Computed values

Within DFT (PBEsol), TaNbO4 (Cmmm) (at 10 GPa) is found to have an average volume per atom of 11.3 A^3/atom.
Within MACE-MPA-0 (machine-learned potential), BiScO3 (R3m) is found to have an average volume per atom of 15.3 A^3/atom. In experiments on BiScO3 (C2), the volume is 13.73 Å³/atom (diffraction).